Simulation summary

Formula; Space group; Theory; Mean atomic volume [Å3/atom]; measured
YbTl; Pm-3m; r2SCAN; 27.4; volume = 28.00 Å³/atom (diffraction)
KHfF5; Cmcm; r2SCAN; 17.1; -